DFT results

## cerussite (PbCO3) (Pnma), pH: 5 9, window: concentration
a Pourbaix diagram (r2SCAN, with tabulated energies of ions and oxides) results
largest driving force to decompose in water from pH 5 to 9 and from 0.6 to 1 V: 0.03 eV per atom
largest share of its atoms other than O and H that dissolve or leave as gas from pH 5 to 9 and from 0.6 to 1 V: 100 %
volume of the solids with oxygen that it turns into where it is least stable from pH 5 to 9 and from 0.6 to 1 V, over its own: 0.0
log10 of its highest solubility in mol/kg from pH 5 to 9 and from 0.6 to 1 V: -4.5